Simulation summary

When Y3ScO6 (R3, rhombohedral) is calculated with DFT-PBEsol, the cell volume per atom is 13.5 Å³ per atom.

When MnFeCo2Ni4 (Pmm2, orthorhombic) (-2% [100] uniaxial strain) is calculated with DFT-PBE, the cell volume per atom is 11.2 Å³ per atom.

When Hg3STe2 (P3m1, trigonal) (-0.75% [0001] uniaxial strain) is calculated with DFT (LDA), the elastic strain energy is 0.338 meV atom⁻¹ and the applied uniaxial stress (σ > 0 for tension) is -0.446 GPa.

When gamma-lithium arsenate (under biaxial strain of +1.5% in the (001) plane, other dimensions fixed) is calculated with PBE0@PBE, the theoretical minimum direct band gap is 6.715 eV.

We ran PET-OMat-S (machine-learned potential) on ZrTiSi2 (Pmn21, orthorhombic) ((010) in-plane biaxial strain of +1%) and found that its cell volume per atom is 16.6 Å³ per atom.

When 8H-ZnS (P63mc) (+1.5% uniaxial strain along [0001]) is calculated with DFT (LDA), the cell volume per atom is 19.1 Å³ per atom. Measurements on unstrained ZnS (8-layer polytype, P63mc) find a volume of 19.71 Å³/atom (diffraction).

We ran GFN1-xTB (tight binding) on zinc-blende SnGe and found that its cell volume per atom is 28.3 Å³ per atom.

When YFeNi4Se8 (F-43m, cubic) (at p = 3 GPa) is calculated with DFT-PBEsol, the magnetic moment per atom is 0.03 μ_B/atom.

We ran DFT-r2SCAN on W3Ge2Si4 (Cm, monoclinic) (at p = 8 GPa) and found that its unit cell dimension a is 8.480 Å, its lattice parameter b is 3.210 Å, its cell parameter along the c axis is 9.642 Å, its mass per unit volume is 11.06 g/cc, its mean nearest-neighbor separation is 2.583 Å and its shortest Si–X distance (X in the first shell) is 2.564 Å.

We ran r2SCAN+rVV10 on Cd3MnTe4 (Pmm2, orthorhombic) and found that its hole effective mass mh* harmonically averaged over directions is 0.291 m_e and its maximum site-projected spin moment is 4.393 μB.

When beta-Ga2Se3 (Cc) (-2.25% biaxial strain in the (001) plane, other dimensions held) is calculated with PET-MAD-S 1.6 (machine-learned potential), the elastic strain energy is 7.341 meV atom⁻¹ and the mean in-plane stress σ∥ (positive = tensile) is -2.242 GPa.

When BaTiSi3O9 (P-6c2) (+1% biaxial strain in the (10-10) plane, other dimensions held) is calculated with DFT-r2SCAN, the elastic strain energy is 2.101 meV atom⁻¹ and the mean in-plane stress σ∥ (positive = tensile) is 2.850 GPa.

We ran DFT-PBE on rock-salt titanium nitride (Fm-3m, cubic) and found that its cell volume per atom is 9.7 Å³ per atom. Experiment gives it a volume of 9.51 Å³/atom (diffraction).

We ran DFT-PBEsol on FeCoPtNi (Pmmm) (+1.5% uniaxial strain along [010]) and found that its unit cell dimension a is 3.566 Å, its lattice parameter b is 3.671 Å, its cell parameter along the c axis is 3.679 Å, its mass per unit volume is 12.71 g/cc, its mean nearest-neighbor separation is 2.559 Å and its shortest Ni–X distance (X in the first shell) is 2.559 Å.

When a 2D sheet of MoO3 (molybdenum trioxide) (biaxially strained in plane by -1.5%) is calculated with GLLB-SC, the theoretical minimum direct band gap is 3.764 eV.

When Sc4Se3Te3 (Pm, monoclinic) is calculated with DFT-r2SCAN, the electronic density of states near the Fermi level (within about 0.4 eV) is 0.075 states/eV per atom.

When YLu2ScO6 (R3) (-0.5% biaxial strain in the (11-20) plane) is calculated with DFT-r2SCAN, the elastic strain energy is 0.758 meV atom⁻¹ and the mean in-plane stress σ∥ (positive = tensile) is -1.246 GPa.

We ran DFT (LDA) on BaGeCO (P3m1, trigonal) and found that its hole effective mass mh* harmonically averaged over directions is 2.142 m_e.

When AgNbO3 (silver niobate) (P4/mbm, tetragonal) is calculated with HSE06@PBE, the theoretical band-gap energy is 3.00 eV. In the lab, AgNbO3 (phase not stated) shows a band gap of 2.86 eV.

We ran DFT-PBEsol on InGa3Al4N8 (Cm, monoclinic) and found that its hole effective mass mh* harmonically averaged over directions is 0.771 m_e.

We ran DFT-PBEsol on orthorhombic barium hydride and found that its bulk modulus is 32 GPa.

When Ge5Si3 (P3m1, trigonal) is calculated with GW (G₀W₀@PBEsol), the theoretical minimum direct band gap is 0.879 eV.

We ran B3LYP on Mg3Cd4HgSe8 (Pm, monoclinic) ((010) in-plane biaxial strain of +2%) and found that its theoretical band-gap energy is 2.06 eV.

We ran GFN1-xTB (tight binding) on InGa4As5 (R3m, rhombohedral) and found that its bulk modulus is 58 GPa.

When WMo3S8 (Pmm2) is calculated with vdW-DF-C09, the hole effective mass mh* harmonically averaged over directions is 0.673 m_e.

We ran GW (G₀W₀@PBE) on ZnCdTe2 (P-4m2, tetragonal) ((001) in-plane biaxial strain of +3.6%) and found that its theoretical minimum direct band gap is 1.690 eV.

When Ta4WVC6 (P3m1) is calculated with DFT-PBEsol, the electronic density of states near the Fermi level (within about 0.4 eV) is 0.379 states/eV per atom.

We ran DFT-PBE on Pd (palladium) (Fm-3m, cubic) and found that its bulk modulus is 171 GPa. Measurements on Pd (Fm-3m) find a bulk modulus of 189 GPa (fcc, 293 K, adiabatic).

When Li6SiWS8 (P-42m, tetragonal) is calculated with DFT-PBEsol, the formation energy is -0.96 eV/atom.

We ran SevenNet-l3i5 (machine-learned potential) on PdPt5 (P-6m2, hexagonal) and found that its formation energy is 0.01 eV/atom.

When SnSi3O8 (C2) (at 9 GPa) is calculated with PBE0@PBE, the theoretical band-gap energy is 5.91 eV.

We ran PBE+D3(BJ) on Sb (antimony) (R-3m, rhombohedral) (relaxed from P21/m) and found that its cell volume per atom is 28.7 Å³ per atom. As measured, Sb (Pm-3m) has a volume of 31.55 Å³/atom (diffraction).